Crystal & Space group & Case & measured & Method & Volume [Å³ per atom] \\
\hline
Ba2Cu2STeSe & Cm, #8 & +2% biaxial strain in the (001) plane & - & DFT (PBEsol) & 25.3 \\
post-aragonite strontium carbonate & Pmmn, #59 & - & SrCO3 (Pnma): volume = 12.95 Å³/atom (diffraction) & SevenNet-0 (machine-learned potential) & 12.2 \\